SevenNet-0 (machine-learned potential) gives mohite (Cu₂SnS₃) a formation energy of -0.34 eV atom⁻¹. Measurements on it find a formation enthalpy of -264 kJ/mol (from its formation enthalpy from sulphides).